First-principles data

* MgGeN$_{2}$ (P2$_{1}$/c): DFT-PBE ⟨d⟩ from the Mg site to its 4 NNs 2.090 Å
* lanthanum yttrium aluminum oxide LaYAl$_{2}$O$_{6}$ (I$\bar{4}$2m), +1.6% [100] uniaxial strain, lateral dimensions fixed: DFT (r2SCAN) m$_{e}$* 0.65 m_e
* Li$_{2}$CdSiTe$_{4}$ (I$\bar{4}$): DFT-PBE c$_{33}$ 35.49 GPa, c$_{44}$ 15.60 GPa
* strontium copper oxide Sr$_{2}$CuO$_{3}$ (Immm), ε_[010] = +1.5%, uniaxial: revTPSS mean density of states in a window of roughly ±0.2 eV centred on E$_{F}$ 0.117 states/eV per atom
* ordered InP$_{0.75}$As$_{0.25}$ (Cm): DFT-PBE formation energy -0.23 eV/atom
* HfTiO4 (Pmmm), -1.2% uniaxial strain along [100]: DFT-PBEsol atomic volume 11.4 Å^3/atom
* Cu2ScAlO4 (C2/m), +1% uniaxial strain along [010], other dimensions held: DFT (r2SCAN) energy difference ΔE with respect to the unstrained lattice 0.700 meV per atom, σ (uniaxial, tension positive) 2.384 GPa
* Ni$_{3}$TeO$_{6}$ (R3): DFT-PBEsol atomic volume 10.2 Å^3/atom [measured: volume 10.34 Å³/atom (diffraction)]
* Dy-Eu-Co-Ga compound Dy$_{5}$Eu$_{3}$CoGa$_{3}$ (P6$_{3}$mc): PBE+U atomic volume 26.9 Å^3/atom
* Sn$_{6}$C$_{5}$Ge (Pmm2): DFT-PBEsol calculated band gap 0.00 eV
* wurtzite ZnS (P63mc): PET-OMat-S (machine-learned potential) arithmetic mean of the Voigt and Reuss shear moduli 34.83 GPa, polycrystalline Young's modulus (Hill) 90.18 GPa, c$_{11}$ 122.9 GPa, c$_{12}$ 54.38 GPa, c$_{13}$ 41.34 GPa, c$_{33}$ 138.3 GPa [measured: shear modulus 33.3 GPa (single crystal), Young's modulus 87.3 GPa (single crystal), C11 122 GPa (single crystal, ultrasonic), C12 59 GPa (single crystal, ultrasonic), C13 45 GPa (single crystal, ultrasonic), C33 140 GPa (single crystal, ultrasonic)]
* InN (F-43m): DFT (LDA) isotropic aggregate V$_{S}$ 2.759 km s⁻¹, elastic Debye temperature θ$_{D}$ 370.0 K [measured: InN (P63mc): Debye temperature 660 K (calorimetric, fit over narrow temperature range, heat capacity Debye fit)]